crystal	space group	system	method	remark	result	experiment
Hf4CAs4	I4/mmm	-	PBE	doubtful: it includes the strain energy of another functional's geometry	energy of formation -0.33 eV/atom	-
Hg2Sb2Te5	P-3m1	-2% biaxial strain in the (0001) plane	PBE+D3(BJ)	-	lattice constant a 4.233 Å; lattice constant c 16.95 Å; density 8.099 g/cm³; mean distance to the nearest neighbour 3.008 Å; shortest distance from Hg to its first shell of neighbours 2.995 Å; longest distance from Hg to its first shell of neighbours 3.038 Å	-
Co2Ag3Cu11	P3m1	-	EAM (force field)	-	volume 13.0 Å³/atom	-
ordered In0.5Al0.5As0.5Sb0.5	R3m	pressurized to 1 GPa	PET-OMAD-S (machine-learned potential)	-	volume 28.1 Å³/atom	-
InN	F-43m	-	PET-OMat-S (machine-learned potential)	-	volume 16.1 Å³/atom	InN (P63mc): volume 15.39 Å³/atom (diffraction)
Ni2CuPb	P3m1	-	PBE	-	energy of formation 0.20 eV/atom	-
ordered Ta0.5Nb0.5C	P4/mmm	-	PET-OMat-S (machine-learned potential)	-	volume 11.3 Å³/atom	-
ordered Na0.5Li0.5Ti2O4	F-43m	-	MACE-MPA-0 (machine-learned potential)	-	bulk modulus 130 GPa	-
ordered InP0.5As0.25Sb0.25	R3m	biaxial ε_∥ = -0.8%, (0001) plane	LAK	-	energy relative to the unstrained cell 1.581 meV/atom; mean in-plane stress, positive in tension -0.941 GPa	-
MoOS	F-43m	-	PBEsol	-	net moment 0.67 μB/atom	-
Sc2InYN4	Cmmm	-	SevenNet-0 (machine-learned potential)	-	volume 12.7 Å³/atom	-
ordered CuIn0.5Al0.5O2	P-3m1	at the lattice parameters of Cu2GaAlO4	r2SCAN+rVV10	-	calculated band gap 1.26 eV	-
FeB-type TiSi	Pnma	+3% uniaxial strain along [100]	PBEsol	-	lattice constant a 6.648 Å; lattice constant b 3.582 Å; lattice constant c 4.940 Å; density 4.288 g/cm³; mean distance to the nearest neighbour 2.463 Å; shortest distance from Si to its first shell of neighbours 2.386 Å	TiSi (Pnma): a = 6.55, b = 3.64, c = 4.99 Å (published cell of synthetic TiSi, on the paper's own axes); unstrained TiSi (Pnma): density 4.21 g/cm³ (X-ray)
WTiSe2Te2	P3m1	-	LDA	doubtful: it includes the strain energy of another functional's geometry	energy of formation -0.54 eV/atom	-
lanthanum titanium trioxide	P3m1	at the lattice parameters of LaYO3	PBE	-	net moment 0.20 μB/atom	unstrained LaTiO3 (phase not stated): saturation moment per atom 0.0014 μB (polycrystal, 4.2 K, weak ferromagnet, approximate value)
ordered Hg0.5Zn0.5Te	P-4m2	-	LDA	-	calculated band gap 0.00 eV	-
InGaO3	R3c	biaxial ε_∥ = +0.8%, (0001) plane	PBEsol	-	energy relative to the unstrained cell 1.692 meV/atom; mean in-plane stress, positive in tension 3.066 GPa	-
rock salt titanium monocarbide	-	-	rVV10	-	bulk modulus 247 GPa	bulk modulus 242 GPa (cubic, polycrystal, 293 K)
ordered Mg0.5Zn0.5O	R-3m	-4.5% (0001) biaxial strain, out-of-plane dimension fixed	r2SCAN	-	mean electronic relative permittivity 3.592	-
ordered Na2S0.5Se0.5	P4/mmm	biaxial ε_∥ = +2%, (001) plane	LDA	-	hole mass (harmonic mean over directions) 0.742 m_e; energy relative to the unstrained cell 3.504 meV/atom; mean in-plane stress, positive in tension 1.169 GPa	-
wurtzite aluminum arsenide	P63mc	-	MACE-MPA-0 (machine-learned potential)	-	volume 23.5 Å³/atom	AlAs (F-43m): volume 22.67 Å³/atom (diffraction)
MnFeNi6	P4/mmm	biaxial ε_∥ = -2.25%, (110) plane	MEAM (force field)	-	volume 11.0 Å³/atom	-
Ta5WN3	Cm	-3% (100) biaxial strain, out-of-plane dimension fixed	PET-OMAD-S (machine-learned potential)	-	energy relative to the unstrained cell 50.71 meV/atom; mean in-plane stress, positive in tension -22.79 GPa	-
ordered Ga0.75Al0.25P0.5As0.5	Cm	-	PBEsol	-	volume 21.4 Å³/atom	-